Calculated properties

crystal; space group; case; theory; result; observed
hexagonal Pt6HfSc; P63/mmc, no. 194; -; DFT-r2SCAN; bulk modulus 232 GPa; -
LiGdO2; Pnma; (001) surface; DFT-r2SCAN; surface energy 1.09 J/m²; -
monoclinic Y6C3Te2(131) surface; C2/m, no. 12; -; DFT-r2SCAN; work function 2.92 eV; -
B2 RhY; Pm-3m, no. 221; -; DFT-r2SCAN; volume 19.9 Å³ per atom; volume 19.77 Å³/atom (diffraction)
tetragonal AlZn2AgS4; I-42m, no. 121; -; r²SCAN+rVV10; bulk modulus 78 GPa; -
orthorhombic MoP2; Cmc21, no. 36; -; DFT-r2SCAN; "density 5.92 g/cm³; energy above competing phases -21 meV/atom; cohesive energy 4.69 eV/atom; states at Fermi level 0.17 per eV per atom"; -
orthorhombic AlKH2; Cmcm, no. 63; -; DFT-HSE06; calculated band gap 1.77 eV; -
monoclinic PdSeO4; C2/c, no. 15; -; r²SCAN+U; share of the heat-carrying phonons' scattering that is by four-phonon collisions at 300 K by the Boltzmann equation in r2SCAN+U 30.6 %; -
Fe2TiO5; Cmcm; -; r²SCAN+U; magnetic moment 0.00 μB per atom; -
zinc-blende GeC; F-43m, no. 216; -; DFT-r2SCAN; volume 11.9 Å³ per atom; -
Ba2YInTe5; Cmc21; -; DFT-r2SCAN; "density 5.54 g/cm³; energy above competing phases -1 meV/atom; cohesive energy 4.01 eV/atom"; -
Sr5As2P6; C2/m; -; r²SCAN+rVV10; bulk modulus 49 GPa; -